DFT results

Compound & Symmetry & Theory & Volume [Å³ per atom] & observed \\
\hline
MgSr2B2O6 & C2/m, monoclinic & PBE & 11.7 & volume = 11.35 Å³/atom (113 K, diffraction) \\
VNbO4 & Cmmm, orthorhombic & r²SCAN & 11.0 & - \\
GaAlAs2 & P3m1, trigonal & PBEsol & 22.7 & - \\
orthorhombic tridymite (silica) & C222_1, orthorhombic & MACE-MPA-0 (machine-learned potential) & 15.8 & volume = 15.08 Å³/atom (diffraction) \\
FeCoPd & I4mm & PBEsol & 12.4 & - \\
Pd2RhIr & C2/m, monoclinic & PBEsol & 14.1 & - \\
W2NbSi6 & Fmmm, orthorhombic & PET-OMAD-S (machine-learned potential) & 13.7 & - \\
WC-type niobium nitride & P-6m2, hexagonal & PBE & 10.9 & volume = 10.44 Å³/atom (diffraction) \\
Nb2HfCN2 & Immm, orthorhombic & PET-OMat-S (machine-learned potential) & 11.5 & - \\
zinc-blende mercury selenide & - & LDA & 28.1 & volume = 28.15 Å³/atom (diffraction) \\
Si4Ge2CSn & P3m1, trigonal & MACE-MPA-0 (machine-learned potential) & 20.5 & - \\
Li2HfO3 & C2/c & PBEsol & 9.8 & - \\
SnSi3 & P3m1, trigonal & PBE & 24.0 & - \\
Ag2LiBr3 & Cmmm, orthorhombic & WC & 22.7 & - \\
Li2AuP & P63/mmc & PBE & 15.5 & - \\
TaW6 & I4/mmm & PET-MAD-S 1.6 (machine-learned potential) & 16.2 & - \\